Calculated properties

Task: estimate the MACE-MPA-0 (machine-learned potential) result for GeSi5 (space group No. 42).
Answer: volume 21.9 Å³/atom

Q: What does PBEsol give for Pt3Fe2Ni2 (space group No. 44) (under 15 GPa)?
A: The volume is 12.1 Å³/atom.

Measurements on BaAg2As2 (I4/mmm) find a volume of 23.02 Å³/atom (295 K, diffraction).
Task: estimate the PET-MAD-S 1.6 (machine-learned potential) result for BaAg2As2 (space group No. 139).
Answer: volume 23.5 Å³/atom

Task: estimate the r2SCAN result for RhNiZnGa (space group F-43m) (+1.2% biaxial strain in the (110) plane).
Answer: volume 12.8 Å³/atom

Q: What does TM give for SrPdPO6 (space group P312)?
A: The volume is 12.5 Å³/atom.

Q: What does r²SCAN+D4 give for C10H10Cl6IN2P (space group No. 12)?
A: The volume is 14.8 Å³/atom.

Q: What does r2SCAN give for Sc4C3 (space group No. 220) (+1.5% (001) biaxial strain)?
A: The volume is 13.7 Å³/atom.

Q: What does r2SCAN give for IrNiCuAl2 (space group No. 156) (under 3 GPa)?
A: The volume is 13.8 Å³/atom.

Q: What does MEAM (force field) give for PtCu3 (space group No. 25) (-2% [010] uniaxial strain) (remark: doubtful: it relaxed to a cell whose proportions differ from the given one's by over 8%)?
A: The volume is 12.7 Å³/atom.

Task: estimate the PBEsol result for Zn5HgSiO8 (space group No. 71).
Answer: volume 10.8 Å³/atom

Task: estimate the MACE-MPA-0 (machine-learned potential) result for MnFe3Co2Ni2 (space group No. 38) (under 5 GPa).
Answer: volume 11.1 Å³/atom

Task: estimate the r2SCAN result for TaNb4Ru5 (space group No. 10).
Answer: volume 15.8 Å³/atom

Q: What does r2SCAN give for NiAuSn (space group No. 139)?
A: The volume is 17.3 Å³/atom.

Q: What does PBEsol give for AuCu2Li (space group No. 119)?
A: The volume is 12.9 Å³/atom.

Task: estimate the SevenNet-0 (machine-learned potential) result for Mg2Cu2BiSb (space group P-4m2).
Answer: volume 21.3 Å³/atom

Task: estimate the HSE06+D3 result for Ga2TeS (space group P-3m1) (P-3m1 order with 17% unlike pairs).
Answer: volume 26.3 Å³/atom

Q: What does r2SCAN give for CaSrZr2O6 (space group No. 121) (under 4 GPa)?
A: The volume is 13.2 Å³/atom.

When unstrained SrTiO3 (I4/mcm) is measured, the volume is 11.84 Å³/atom (diffraction).
Task: estimate the SevenNet-l3i5+D3(BJ) (machine-learned potential) result for tetragonal SrTiO3 (space group I4/mcm) (+1.5% biaxial strain in the (110) plane).
Answer: volume 12.2 Å³/atom

Q: What does r²SCAN+rVV10 give for Mo2NbSe2Te4 (space group No. 156)?
A: The volume is 25.3 Å³/atom.

Q: What does r2SCAN give for manganese aluminum (MnAl) (space group No. 221) (-0.5% (110) biaxial strain)?
A: The volume is 13.7 Å³/atom.

Task: estimate the SCAN result for MgIrRhAl (space group No. 216) (+3% (001) biaxial strain).
Answer: volume 14.1 Å³/atom

In experiments on unstrained NaZnSb (P4/nmm), the volume is 24.61 Å³/atom (diffraction).
Task: estimate the LDA result for sodium zinc antimonide (NaZnSb) (space group No. 129) (-1.5% (001) biaxial strain).
Answer: volume 22.1 Å³/atom

Q: What does PBEsol give for LiGaCl4 (space group I-4) (at 0.5 GPa) (remark: doubtful: two programs disagree under PBEsol)?
A: The volume is 24.8 Å³/atom.

Task: estimate the r2SCAN result for BaSrIn4O8 (space group Pm) (at 4 GPa).
Answer: volume 14.8 Å³/atom